Simulation summary

At the r²SCAN level, orthorhombic TiTa3Si2 (Cmmm) shows a density of 11.28 g/cm³, an energy above competing phases of -6 meV/atom, a cohesive energy of 6.97 eV/atom and a states at Fermi level of 0.58 per eV per atom. According to r²SCAN, tetragonal ordered Sr0.5Ca0.5LaSbTe (I4/mmm) has a net moment of 0.00 μB/atom. According to r²SCAN, tetragonal Zn4O3S (I-42m) has a net moment of 0.00 μB/atom. According to HSE06, CaAg2SiS4 (I222) has a calculated band gap of 1.44 eV. At the r²SCAN level, rhombohedral La5O4Se2F2 (R-3m) shows a bulk modulus of 98 GPa. According to r²SCAN+rVV10, triclinic TlSbSi2Se6 (P-1) has a volume of 30.1 Å³/atom. At the r²SCAN level, a stillwellite-type BaBPO5(10-10) slab shows an ionization energy of 6.69 eV. At the r²SCAN level, a hexagonal Re2C(0001) slab (P63/mmc) shows a work function of 5.94 eV. At the HSE06 level, cubic Ra2ZnTeO6 (Fm-3m) shows a volume of 14.1 Å³/atom. At the r²SCAN level, Ni13Pt11 (P-3m1) shows a calculated band gap of 0.00 eV. According to r²SCAN, cubic TaPtAl (F-43m) has a shear modulus of 88 GPa and a Young's modulus of 229 GPa. According to r²SCAN+rVV10, tetragonal BaNd5Te8 (I-4) (remark: 4f levels left out) has a calculated band gap of 0.00 eV. At the r²SCAN level, a tetragonal BaPd4AlSi2(102) slab (P4/mmm) shows a work function of 3.81 eV. According to r²SCAN, pyrochlore Hg2Ru2O7 has a density of 8.89 g/cm³, an energy above competing phases of -59 meV/atom and a cohesive energy of 3.90 eV/atom. According to LDA, trigonal Ba2As (P-3m1) (compare: mixture) has a volume in LDA of 48.11 Å³ per atom and a formation energy in LDA of -0.870 eV per atom. Experiment gives Ba2As (I4/mmm) a volume of 38.07 Å³/atom (diffraction). According to r²SCAN, orthorhombic ordered Hf0.25Ti0.75O2 (C222) has an energy of formation of -3.42 eV/atom.